HSEsol run on spinel MgSc2Te4 finished: V/N = 30.8 Å³ per atom
HSE06 hybrid DFT run on orthorhombic K2S2Zn in Ibam, No. 72 finished: computed minimum vertical gap between the valence and conduction bands = 3.91 eV; vs measured: band gap = 3.9 eV (powder, diffuse reflectance)
r2SCAN meta-GGA run on tetragonal Ca16Ge15HfN32 in I-4, No. 82, (1 1 0) surface finished: specific surface energy = 1.44 J/m^2
r2SCAN meta-GGA run on Sc5Hf3N8 in R-3m finished: shear modulus G = 184 GPa, Young's modulus (Y) = 439 GPa